Calculated properties

Task: estimate the HSE06+D3(BJ) result for Bi2Sb2SSeTe4 [Cm] (under uniaxial strain of +1% in the [001] direction).
Answer: theoretical energy band gap 0.77 eV

Task: estimate the r2SCAN+SOC result for TiAl3-type TaNi3 ((001)-plane biaxial strain: -3.6%, cell clamped out of plane).
Answer: density of states N(E) averaged over approximately E_F ± 0.2 eV 0.344 states/eV per atom, average electron speed at the Fermi level 4.706 10⁵ m/s, energy relative to the unstrained structure 59.25 meV per atom and mean biaxial stress (tension positive) -24.03 GPa

Task: estimate the r2SCAN result for KLiS [P4/nmm].
Answer: heat of formation -1.44 eV per atom

Q: What does LDA+SOC give for ZnPt5P [P4/mmm]?
A: The theoretical energy band gap is 0.00 eV.

Q: What does PET-OMat-S (machine-learned potential) give for TiSe [P-6m2]?
A: The lowest q = 0 optical phonon frequency ν_opt (minus sign if imaginary) is 264.3 cm⁻¹.

Q: What does r2SCAN+rVV10+SOC give for TaNb3Ti2C3 [P3m1]?
A: The heat of formation is -0.67 eV per atom.

Task: estimate the SevenNet-0 (machine-learned potential) result for YAuP2 [I-4m2].
Answer: average volume per atom 20.1 Å^3/atom

Task: estimate the r2SCAN result for TaCo2B2 [I4/mmm] (-2.25% biaxial strain parallel to (110)).
Answer: theoretical energy band gap 0.00 eV

In experiments on unstrained AlAs (F-43m), the volume is 22.67 Å³/atom (diffraction).
Task: estimate the GFN1-xTB (tight binding) result for NiAs-type aluminium arsenide (under uniaxial strain of +1% in the [0001] direction) (remark: doubtful: it relaxed to a cell whose proportions differ from the given one's by over 8%).
Answer: average volume per atom 16.8 Å^3/atom

Task: estimate the SCAN+rVV10 result for Ag2PbSTe2 [Cmc21] (using the Ag2GeSTe2 cell parameters).
Answer: density of states N(E) averaged over approximately E_F ± 0.4 eV 0.404 states/eV per atom

Task: estimate the PBEsol result for Ti2VMoN2 [Imm2] (under uniaxial strain of -3% in the [001] direction).
Answer: density of states N(E) averaged over approximately E_F ± 0.2 eV 0.761 states/eV per atom, energy relative to the unstrained structure 6.820 meV per atom and uniaxial normal stress (compression negative) -5.955 GPa

Q: What does HSE06+D3(BJ) give for InGeTe3 [P-31m]?
A: The harmonic mean of the directional hole effective masses is 0.326 m₀, the polycrystalline shear modulus in the Voigt-Reuss-Hill approximation is 20.11 GPa, the Hill-averaged Young's modulus is 50.55 GPa, the C11 is 87.02 GPa, the C12 is 27.56 GPa and the C13 is 16.01 GPa.

Q: What does PBEsol+DMFT give for Sc4ZrRh [P4/mmm]?
A: The theoretical energy band gap is 0.00 eV.

Experimentally, Ag3AuSe2 (I4132) has a band gap of 0.9 eV (powder, diffuse reflectance).
Q: What does MS-B86bl give for Ag3AuSe2 [R-3c]?
A: The theoretical direct band gap is 0.758 eV.

Task: estimate the r2SCAN result for BaSrCdP2 [Cmc21].
Answer: harmonic mean of the directional hole effective masses 0.379 m₀

Task: estimate the r2SCAN result for 1T-palladium diselenide [P-3m1] (at a pressure of 5 GPa).
Answer: density of states N(E) averaged over approximately E_F ± 0.2 eV 0.389 states/eV per atom